Computed values

intermetallic Ti7Fe4Co2 [C2/m] (at a pressure of 3 GPa) was studied in EAM (force field), where its volume equals 14.1 Å³/atom.

HfZrMo6N8 (hafnium zirconium molybdenum nitride) [Fmmm] was studied in SevenNet-0 (machine-learned potential), where its lowest optical phonon at the zone centre (negative if imaginary) equals -201.4 cm⁻¹.

Ta4TiC5 (tantalum titanium carbide) [R-3m] was studied in r²SCAN+rVV10, where its density of states within about 0.2 eV of the Fermi level equals 0.275 states/eV per atom.

pyrochlore Lu2Pt2O7 (under biaxial strain of -3.6% in the (111) plane) was studied in HSE06, where its onset of strong absorption (10 per μm) equals 4.449 eV, its reflectance at 589 nm equals 17.86 %, its refractive index at 589 nm equals 2.464, its extinction coefficient at 589 nm equals 0.000, its refractive index at 193 nm equals 2.210 and its extinction coefficient at 193 nm equals 1.443.

M'-LuTaO4 [P2/c] was studied in r2SCAN, where its mean distance from the Lu site to its 6 nearest neighbours equals 2.278 Å.

Within SevenNet-l3i5 (machine-learned potential), intermetallic Zr7Ni6 [R-3m] is found to have an elastic constant C11 of 174.4 GPa, an elastic constant C12 of 92.54 GPa, an elastic constant C13 of 89.23 GPa, an elastic constant C33 of 197.9 GPa and an elastic constant C44 of -0.08 GPa.

HfSbO4 [C2/m] was studied in r²SCAN+D3(BJ), where its mean distance from the O site to its 3 nearest neighbours equals 2.117 Å.

Ba2CoOsO6 (barium cobalt osmium oxide) [P4/mmm] (P4/mmm ordering, 67% unlike pairs) was studied in HSE06, where its calculated band gap equals 0.00 eV.

Within r²SCAN+D3(BJ)-ATM+SOC, C4H12Br6O4Ta2 [P-1] (at a pressure of 1 GPa) is found to have a calculated smallest direct gap of 2.814 eV.

Within r²SCAN+D3(BJ), V2MoSe6 (vanadium molybdenum selenide) [P-1] (P-1 ordering) is found to have a density of states within about 0.4 eV of the Fermi level of 0.462 states/eV per atom and an energy relative to the C2/m order of 22.47 meV/atom.

Within HSE06+D3, C6H16O14 [P-1] (at a pressure of 2 GPa) is found to have a volume of 6.8 Å³/atom. Experimentally, C6H16O14 (P-1) at ambient pressure has a volume of 7.50 Å³/atom (295 K, diffraction).

MoP2 [C2/m] (+2.4% uniaxial strain along [001]) was studied in PET-OMat-S (machine-learned potential), where its volume equals 14.9 Å³/atom.